Computed values

matlockite-type SrBrF; hybrid DFT (HSE06); κph at 300 K along the most thermally conductive direction, from the BTE at the HSE06 level: 2.55 W m-1 K-1
Al2GeTe [I-42d, no. 122]; hybrid DFT (HSE06); κph at 300 K along the most thermally conductive direction, from the BTE at the HSE06 level: 23.00 W m-1 K-1
CaGa10O16 (calcium gallium oxide) [R3m, no. 160], temperature: 300; hybrid DFT (HSE06); κph at 300 K along the most thermally conductive direction, from the BTE at the HSE06 level: 5.61 W m-1 K-1; average isotopically pure lattice thermal conductivity at 300 K (BTE, HSE06): 4.53 W m-1 K-1; τ_4ph⁻¹/τ_tot⁻¹ for heat-carrying phonons at T = 300 K (HSE06, Boltzmann equation): 9.9 %; mean free path above which phonons carry half of the heat at 300 K (Boltzmann transport, HSE06): 37.6 nm; aa component of the lattice thermal conductivity tensor at 300 K (phonon Boltzmann equation, DFT-HSE06): 3.97 W m-1 K-1; b-axis lattice thermal conductivity at 300 K (HSE06, phonon BTE): 3.97 W m-1 K-1
CaGaP (calcium gallium phosphide) [Cmcm, no. 63], temperature: 300, grain: 20; hybrid DFT (HSE06) (remark: without scattering by electrons; metallic, and in good metals electrons carry most of the heat; the lattice part leaves out scattering by electrons, so may be too high); κph at 300 K along the most thermally conductive direction, from the BTE at the HSE06 level: 8.72 W m-1 K-1; average isotopically pure lattice thermal conductivity at 300 K (BTE, HSE06): 7.51 W m-1 K-1; aa component of the lattice thermal conductivity tensor at 300 K (phonon Boltzmann equation, DFT-HSE06): 8.28 W m-1 K-1; b-axis lattice thermal conductivity at 300 K (HSE06, phonon BTE): 5.17 W m-1 K-1; component of the lattice thermal conductivity tensor along c at 300 K (DFT-HSE06, BTE): 8.72 W m-1 K-1
Mg2CdTe3 [Cc]; hybrid DFT (HSE06); κph at 300 K along the most thermally conductive direction, from the BTE at the HSE06 level: 5.80 W m-1 K-1
spinel ZnGa2O4, temperature: 300, grain: 20; hybrid DFT (HSE06); κph at 300 K along the most thermally conductive direction, from the BTE at the HSE06 level: 23.34 W m-1 K-1; average isotopically pure lattice thermal conductivity at 300 K (BTE, HSE06): 23.70 W m-1 K-1; τ_4ph⁻¹/τ_tot⁻¹ for heat-carrying phonons at T = 300 K (HSE06, Boltzmann equation): 4.0 %; mean free path above which phonons carry half of the heat at 300 K (Boltzmann transport, HSE06): 182.5 nm; aa component of the lattice thermal conductivity tensor at 300 K (phonon Boltzmann equation, DFT-HSE06): 23.34 W m-1 K-1; b-axis lattice thermal conductivity at 300 K (HSE06, phonon BTE): 23.34 W m-1 K-1; vs measured: thermal conductivity = 22.13 W/(m K) (spinel, single crystal, 298 K)
Mg3CdTe4 (magnesium cadmium telluride) [P-43m, no. 215], temperature: 300; hybrid DFT (HSE06); κph at 300 K along the most thermally conductive direction, from the BTE at the HSE06 level: 7.74 W m-1 K-1; average isotopically pure lattice thermal conductivity at 300 K (BTE, HSE06): 7.96 W m-1 K-1; τ_4ph⁻¹/τ_tot⁻¹ for heat-carrying phonons at T = 300 K (HSE06, Boltzmann equation): 17.3 %; mean free path above which phonons carry half of the heat at 300 K (Boltzmann transport, HSE06): 160.9 nm; aa component of the lattice thermal conductivity tensor at 300 K (phonon Boltzmann equation, DFT-HSE06): 7.74 W m-1 K-1; b-axis lattice thermal conductivity at 300 K (HSE06, phonon BTE): 7.74 W m-1 K-1
chalcopyrite CuGaTe2 [I-42d, no. 122], temperature: 300; hybrid DFT (HSE06); κph at 300 K along the most thermally conductive direction, from the BTE at the HSE06 level: 10.27 W m-1 K-1; average isotopically pure lattice thermal conductivity at 300 K (BTE, HSE06): 10.10 W m-1 K-1; τ_4ph⁻¹/τ_tot⁻¹ for heat-carrying phonons at T = 300 K (HSE06, Boltzmann equation): 15.0 %; mean free path above which phonons carry half of the heat at 300 K (Boltzmann transport, HSE06): 159.3 nm; aa component of the lattice thermal conductivity tensor at 300 K (phonon Boltzmann equation, DFT-HSE06): 9.75 W m-1 K-1; b-axis lattice thermal conductivity at 300 K (HSE06, phonon BTE): 9.75 W m-1 K-1; vs measured: thermal conductivity = 0.064 W/(cm K) (chalcopyrite)
AlMoO3 [P21/m], temperature: 300; hybrid DFT (HSE06) (remark: without scattering by spins); κph at 300 K along the most thermally conductive direction, from the BTE at the HSE06 level: 31.56 W m-1 K-1; average isotopically pure lattice thermal conductivity at 300 K (BTE, HSE06): 22.33 W m-1 K-1; aa component of the lattice thermal conductivity tensor at 300 K (phonon Boltzmann equation, DFT-HSE06): 18.41 W m-1 K-1; b-axis lattice thermal conductivity at 300 K (HSE06, phonon BTE): 31.56 W m-1 K-1; component of the lattice thermal conductivity tensor along c at 300 K (DFT-HSE06, BTE): 14.10 W m-1 K-1
CuTaO3 (copper tantalum oxide) [C2/m, no. 12], temperature: 300; hybrid DFT (HSE06); κph at 300 K along the most thermally conductive direction, from the BTE at the HSE06 level: 6.95 W m-1 K-1; average isotopically pure lattice thermal conductivity at 300 K (BTE, HSE06): 4.37 W m-1 K-1; τ_4ph⁻¹/τ_tot⁻¹ for heat-carrying phonons at T = 300 K (HSE06, Boltzmann equation): 11.0 %; mean free path above which phonons carry half of the heat at 300 K (Boltzmann transport, HSE06): 68.0 nm; aa component of the lattice thermal conductivity tensor at 300 K (phonon Boltzmann equation, DFT-HSE06): 4.58 W m-1 K-1; b-axis lattice thermal conductivity at 300 K (HSE06, phonon BTE): 3.60 W m-1 K-1
LiNbO3-type ZnSnO3 [R3c]; hybrid DFT (HSE06); κph at 300 K along the most thermally conductive direction, from the BTE at the HSE06 level: 8.33 W m-1 K-1
BaGa2SiSe6 [P1, no. 1]; hybrid DFT (HSE06); κph at 300 K along the most thermally conductive direction, from the BTE at the HSE06 level: 0.63 W m-1 K-1
ScSbS3 [P2_1/m, no. 11], temperature: 300; HSE06+D3; κph at 300 K along the most thermally conductive direction, from the BTE at the HSE06 level: 10.05 W m-1 K-1; average isotopically pure lattice thermal conductivity at 300 K (BTE, HSE06): 6.01 W m-1 K-1; τ_4ph⁻¹/τ_tot⁻¹ for heat-carrying phonons at T = 300 K (HSE06, Boltzmann equation): 3.8 %; mean free path above which phonons carry half of the heat at 300 K (Boltzmann transport, HSE06): 63.5 nm; aa component of the lattice thermal conductivity tensor at 300 K (phonon Boltzmann equation, DFT-HSE06): 6.03 W m-1 K-1; b-axis lattice thermal conductivity at 300 K (HSE06, phonon BTE): 10.05 W m-1 K-1
chalcopyrite ZnGeP2 [I-42d]; hybrid DFT (HSE06); κph at 300 K along the most thermally conductive direction, from the BTE at the HSE06 level: 42.04 W m-1 K-1; increase in lattice thermal conductivity on isotopic purification at 300 K (HSE06): 7.52 %
CuZn3InS5 [C2221], temperature: 300; hybrid DFT (HSE06); κph at 300 K along the most thermally conductive direction, from the BTE at the HSE06 level: 13.31 W m-1 K-1; average isotopically pure lattice thermal conductivity at 300 K (BTE, HSE06): 12.35 W m-1 K-1; four-phonon contribution to the total scattering rate of heat-carrying phonons at 300 K (HSE06): 15.6 %; mean free path above which phonons carry half of the heat at 300 K (Boltzmann transport, HSE06): 283.3 nm; aa component of the lattice thermal conductivity tensor at 300 K (phonon Boltzmann equation, DFT-HSE06): 12.55 W m-1 K-1; b-axis lattice thermal conductivity at 300 K (HSE06, phonon BTE): 10.74 W m-1 K-1
MgZn4Se5 (magnesium zinc selenide) [P3m1, no. 156]; hybrid DFT (HSE06); κph at 300 K along the most thermally conductive direction, from the BTE at the HSE06 level: 13.47 W m-1 K-1
NiGeO4 [I41md], temperature: 300; hybrid DFT (HSE06) (remark: metallic, and in good metals electrons carry most of the heat; the lattice part leaves out scattering by electrons, so may be too high); κph at 300 K along the most thermally conductive direction, from the BTE at the HSE06 level: 48.39 W m-1 K-1; average isotopically pure lattice thermal conductivity at 300 K (BTE, HSE06): 37.78 W m-1 K-1; τ_4ph⁻¹/τ_tot⁻¹ for heat-carrying phonons at T = 300 K (HSE06, Boltzmann equation): 6.8 %; mean free path above which phonons carry half of the heat at 300 K (Boltzmann transport, HSE06): 77.0 nm; aa component of the lattice thermal conductivity tensor at 300 K (phonon Boltzmann equation, DFT-HSE06): 29.49 W m-1 K-1; b-axis lattice thermal conductivity at 300 K (HSE06, phonon BTE): 29.49 W m-1 K-1
Cu2HgSnSe3S [Cm, no. 8], temperature: 300; hybrid DFT (HSE06) (remark: k-mesh untested); κph at 300 K along the most thermally conductive direction, from the BTE at the HSE06 level: 2.30 W m-1 K-1; average isotopically pure lattice thermal conductivity at 300 K (BTE, HSE06): 2.12 W m-1 K-1; aa component of the lattice thermal conductivity tensor at 300 K (phonon Boltzmann equation, DFT-HSE06): 2.12 W m-1 K-1; b-axis lattice thermal conductivity at 300 K (HSE06, phonon BTE): 2.30 W m-1 K-1; component of the lattice thermal conductivity tensor along c at 300 K (DFT-HSE06, BTE): 1.90 W m-1 K-1
Rb2HfO3 (rubidium hafnium oxide) [Pnma, no. 62], temperature: 300; hybrid DFT (HSE06); κph at 300 K along the most thermally conductive direction, from the BTE at the HSE06 level: 1.93 W m-1 K-1; average isotopically pure lattice thermal conductivity at 300 K (BTE, HSE06): 1.12 W m-1 K-1; τ_4ph⁻¹/τ_tot⁻¹ for heat-carrying phonons at T = 300 K (HSE06, Boltzmann equation): 27.1 %; mean free path above which phonons carry half of the heat at 300 K (Boltzmann transport, HSE06): 2.3 nm; aa component of the lattice thermal conductivity tensor at 300 K (phonon Boltzmann equation, DFT-HSE06): 1.93 W m-1 K-1; b-axis lattice thermal conductivity at 300 K (HSE06, phonon BTE): 0.64 W m-1 K-1
LiLuTe2 (lithium lutetium telluride) [P3m1, no. 156], temperature: 300; hybrid DFT (HSE06); κph at 300 K along the most thermally conductive direction, from the BTE at the HSE06 level: 4.79 W m-1 K-1; average isotopically pure lattice thermal conductivity at 300 K (BTE, HSE06): 4.17 W m-1 K-1; τ_4ph⁻¹/τ_tot⁻¹ for heat-carrying phonons at T = 300 K (HSE06, Boltzmann equation): 11.7 %; mean free path above which phonons carry half of the heat at 300 K (Boltzmann transport, HSE06): 57.8 nm; aa component of the lattice thermal conductivity tensor at 300 K (phonon Boltzmann equation, DFT-HSE06): 4.79 W m-1 K-1; b-axis lattice thermal conductivity at 300 K (HSE06, phonon BTE): 4.79 W m-1 K-1
cubic BaSnO3 [Pm-3m], temperature: 300; hybrid DFT (HSE06); κph at 300 K along the most thermally conductive direction, from the BTE at the HSE06 level: 7.95 W m-1 K-1; average isotopically pure lattice thermal conductivity at 300 K (BTE, HSE06): 8.03 W m-1 K-1; τ_4ph⁻¹/τ_tot⁻¹ for heat-carrying phonons at T = 300 K (HSE06, Boltzmann equation): 13.9 %; mean free path above which phonons carry half of the heat at 300 K (Boltzmann transport, HSE06): 12.6 nm; aa component of the lattice thermal conductivity tensor at 300 K (phonon Boltzmann equation, DFT-HSE06): 7.95 W m-1 K-1; b-axis lattice thermal conductivity at 300 K (HSE06, phonon BTE): 7.95 W m-1 K-1; vs measured: thermal conductivity = 13.2 W/(m K) (single crystal, 300 K, 3-omega)
MgHgZn2S4 (magnesium mercury zinc sulfide) [I-42m, no. 121], temperature: 300; hybrid DFT (HSE06); κph at 300 K along the most thermally conductive direction, from the BTE at the HSE06 level: 5.19 W m-1 K-1; average isotopically pure lattice thermal conductivity at 300 K (BTE, HSE06): 5.02 W m-1 K-1; τ_4ph⁻¹/τ_tot⁻¹ for heat-carrying phonons at T = 300 K (HSE06, Boltzmann equation): 20.4 %; mean free path above which phonons carry half of the heat at 300 K (Boltzmann transport, HSE06): 172.3 nm; aa component of the lattice thermal conductivity tensor at 300 K (phonon Boltzmann equation, DFT-HSE06): 5.19 W m-1 K-1; b-axis lattice thermal conductivity at 300 K (HSE06, phonon BTE): 5.19 W m-1 K-1
Sr4SbAsO [I4mm]; hybrid DFT (HSE06); κph at 300 K along the most thermally conductive direction, from the BTE at the HSE06 level: 2.11 W m-1 K-1
MgZnS2 (magnesium zinc sulfide) [P-4m2, no. 115], temperature: 300; hybrid DFT (HSE06); κph at 300 K along the most thermally conductive direction, from the BTE at the HSE06 level: 18.71 W m-1 K-1; average isotopically pure lattice thermal conductivity at 300 K (BTE, HSE06): 18.40 W m-1 K-1; τ_4ph⁻¹/τ_tot⁻¹ for heat-carrying phonons at T = 300 K (HSE06, Boltzmann equation): 9.0 %; mean free path above which phonons carry half of the heat at 300 K (Boltzmann transport, HSE06): 90.8 nm; aa component of the lattice thermal conductivity tensor at 300 K (phonon Boltzmann equation, DFT-HSE06): 18.71 W m-1 K-1; b-axis lattice thermal conductivity at 300 K (HSE06, phonon BTE): 18.71 W m-1 K-1
inverse spinel Mg2SnO4 [Imma, no. 74], temperature: 300; hybrid DFT (HSE06); κph at 300 K along the most thermally conductive direction, from the BTE at the HSE06 level: 28.16 W m-1 K-1; average isotopically pure lattice thermal conductivity at 300 K (BTE, HSE06): 23.65 W m-1 K-1; τ_4ph⁻¹/τ_tot⁻¹ for heat-carrying phonons at T = 300 K (HSE06, Boltzmann equation): 2.6 %; mean free path above which phonons carry half of the heat at 300 K (Boltzmann transport, HSE06): 128.1 nm; aa component of the lattice thermal conductivity tensor at 300 K (phonon Boltzmann equation, DFT-HSE06): 20.51 W m-1 K-1; b-axis lattice thermal conductivity at 300 K (HSE06, phonon BTE): 28.16 W m-1 K-1
wolframite-type InNbO4, temperature: 300; hybrid DFT (HSE06); κph at 300 K along the most thermally conductive direction, from the BTE at the HSE06 level: 11.72 W m-1 K-1; average isotopically pure lattice thermal conductivity at 300 K (BTE, HSE06): 9.19 W m-1 K-1; τ_4ph⁻¹/τ_tot⁻¹ for heat-carrying phonons at T = 300 K (HSE06, Boltzmann equation): 4.3 %; mean free path above which phonons carry half of the heat at 300 K (Boltzmann transport, HSE06): 35.2 nm; aa component of the lattice thermal conductivity tensor at 300 K (phonon Boltzmann equation, DFT-HSE06): 9.52 W m-1 K-1; b-axis lattice thermal conductivity at 300 K (HSE06, phonon BTE): 6.38 W m-1 K-1
In2SnS (indium tin sulfide) [I-42d, no. 122]; hybrid DFT (HSE06); κph at 300 K along the most thermally conductive direction, from the BTE at the HSE06 level: 3.98 W m-1 K-1
Mg2CdZnO4 (magnesium cadmium zinc oxide) [I-42m, no. 121], temperature: 300; hybrid DFT (HSE06); κph at 300 K along the most thermally conductive direction, from the BTE at the HSE06 level: 28.02 W m-1 K-1; average isotopically pure lattice thermal conductivity at 300 K (BTE, HSE06): 25.66 W m-1 K-1; τ_4ph⁻¹/τ_tot⁻¹ for heat-carrying phonons at T = 300 K (HSE06, Boltzmann equation): 5.7 %; mean free path above which phonons carry half of the heat at 300 K (Boltzmann transport, HSE06): 87.4 nm; aa component of the lattice thermal conductivity tensor at 300 K (phonon Boltzmann equation, DFT-HSE06): 28.02 W m-1 K-1; b-axis lattice thermal conductivity at 300 K (HSE06, phonon BTE): 28.02 W m-1 K-1
Cd3ZnSe4 [P-43m], temperature: 300; hybrid DFT (HSE06); κph at 300 K along the most thermally conductive direction, from the BTE at the HSE06 level: 6.88 W m-1 K-1; average isotopically pure lattice thermal conductivity at 300 K (BTE, HSE06): 6.98 W m-1 K-1; τ_4ph⁻¹/τ_tot⁻¹ for heat-carrying phonons at T = 300 K (HSE06, Boltzmann equation): 19.4 %; mean free path above which phonons carry half of the heat at 300 K (Boltzmann transport, HSE06): 171.9 nm; aa component of the lattice thermal conductivity tensor at 300 K (phonon Boltzmann equation, DFT-HSE06): 6.88 W m-1 K-1; b-axis lattice thermal conductivity at 300 K (HSE06, phonon BTE): 6.88 W m-1 K-1
Mg2Ge2Sb3P [C2, no. 5], temperature: 300; hybrid DFT (HSE06); κph at 300 K along the most thermally conductive direction, from the BTE at the HSE06 level: 8.52 W m-1 K-1; average isotopically pure lattice thermal conductivity at 300 K (BTE, HSE06): 8.26 W m-1 K-1; τ_4ph⁻¹/τ_tot⁻¹ for heat-carrying phonons at T = 300 K (HSE06, Boltzmann equation): 11.2 %; mean free path above which phonons carry half of the heat at 300 K (Boltzmann transport, HSE06): 167.6 nm; aa component of the lattice thermal conductivity tensor at 300 K (phonon Boltzmann equation, DFT-HSE06): 8.41 W m-1 K-1; b-axis lattice thermal conductivity at 300 K (HSE06, phonon BTE): 8.44 W m-1 K-1
Tm2O2(CN2) [P-3m1, no. 164], temperature: 300; hybrid DFT (HSE06); κph at 300 K along the most thermally conductive direction, from the BTE at the HSE06 level: 9.19 W m-1 K-1; average isotopically pure lattice thermal conductivity at 300 K (BTE, HSE06): 8.26 W m-1 K-1; τ_4ph⁻¹/τ_tot⁻¹ for heat-carrying phonons at T = 300 K (HSE06, Boltzmann equation): 10.9 %; mean free path above which phonons carry half of the heat at 300 K (Boltzmann transport, HSE06): 28.1 nm; aa component of the lattice thermal conductivity tensor at 300 K (phonon Boltzmann equation, DFT-HSE06): 9.19 W m-1 K-1; b-axis lattice thermal conductivity at 300 K (HSE06, phonon BTE): 9.19 W m-1 K-1
Mg5Se4S [Immm, no. 71], temperature: 300; hybrid DFT (HSE06); κph at 300 K along the most thermally conductive direction, from the BTE at the HSE06 level: 5.75 W m-1 K-1; average isotopically pure lattice thermal conductivity at 300 K (BTE, HSE06): 5.23 W m-1 K-1; τ_4ph⁻¹/τ_tot⁻¹ for heat-carrying phonons at T = 300 K (HSE06, Boltzmann equation): 11.8 %; mean free path above which phonons carry half of the heat at 300 K (Boltzmann transport, HSE06): 122.9 nm; aa component of the lattice thermal conductivity tensor at 300 K (phonon Boltzmann equation, DFT-HSE06): 5.75 W m-1 K-1; b-axis lattice thermal conductivity at 300 K (HSE06, phonon BTE): 5.02 W m-1 K-1